Calculated properties

## LiIrPt3Zn3 (R-3m)
r²SCAN results
density: 15.00 g/cm³
energy above competing phases: 41 meV/atom
cohesive energy: 4.29 eV/atom
states at Fermi level: 0.36 per eV per atom

## Mg2CdSe3 (Cc)
HSEsol results
calculated band gap: 2.79 eV

## CaLu3BiSi3O13 (0001) (P-3)
r²SCAN results
semilocal ionisation energy: 5.93 eV
semilocal electron affinity: 1.41 eV

## Pb4La2SnTe9 (001) (C2/m)
r2SCAN+rVV10 results
ionization energy: 5.47 eV

## cubic perovskite BaFeO3
r²SCAN results
bulk modulus: 162 GPa
expt.: bulk modulus = 120 GPa (powder X-ray diffraction in a diamond-anvil cell to 50 GPa)

## Zr30BeIn4CBi18 (P31m)
DFT-LDA results
volume: 21.4 Å³/atom

## CuAlBPN4 (I-4)
r²SCAN results
volume: 8.6 Å³/atom

## LiAc2AgO4 (P-1)
r²SCAN results
energy of the cheapest swap of two unlike atoms: 0.58 eV

## Sr3MgZrO6 (R-3c), (10-14) surface
r²SCAN results
remark: perhaps lowered by a distortion
surface energy: 1.13 J/m2

## LiMn3Nb8O16 (P3m1)
r²SCAN results
calculated band gap: 0.00 eV

## NaPdSi (P4/nmm)
r²SCAN results
volume: 20.0 Å³/atom

## Fe2GaV3O12 (010) (Cmcm)
r2SCAN+U results
ionization energy: 8.54 eV

## W2NiPt3 (Cm)
r²SCAN results
bulk modulus: 302 GPa

## La2ThScNi2 (Pmm2)
r²SCAN results
shear modulus: 10 GPa
Young's modulus: 27 GPa

## Hg2Mo3I7Br (P-1)
r2SCAN+rVV10 results
formation energy: -0.42 eV/atom

## wurtzite GaSb
r2SCAN+rVV10 results
calculated band gap: 0.41 eV
expt.: GaSb (P63mc): band gap = 0.84 eV (nanostructure, monochromated valence EELS onset)

## Pb7InTe8 (Fm-3m)
r2SCAN+rVV10 results
shear modulus: 24 GPa
Young's modulus: 60 GPa

## defect chalcopyrite ZnIn2Te4
HSE results
calculated band gap: 1.71 eV
expt.: band gap = 1.4 eV (roughly, a direct gap, at an unstated temperature, by optical absorption)

## Dy3NpO8 (I4/mmm)
r²SCAN results
density: 9.60 g/cm³
energy above competing phases: 12 meV/atom

## Te7O6F30 (P-1), (100) surface
r2SCAN+rVV10 results
surface energy: 0.12 J/m2

## TlAlS2 (I4/mcm)
r²SCAN results
formation energy: -1.02 eV/atom

## Na2MoO4 (Fddd)
r²SCAN results
shear modulus: 15 GPa
Young's modulus: 39 GPa

## Hf2Te (P63/mmc), face: (0 0 1)
r²SCAN results
remark: with most of the surface rearranged
mean surface energy of the equilibrium shape: 1.19 J/m²
share of the equilibrium shape on its main form of face: 34 %
flatness of the equilibrium shape: 1.03
elongation of the equilibrium shape: 1
sphericity of the equilibrium shape: 0.95
formation energy of a 5 nm particle: -0.275 eV per atom

## Li8Te3S (I4/mmm)
HSE results
calculated least direct gap: 3.22 eV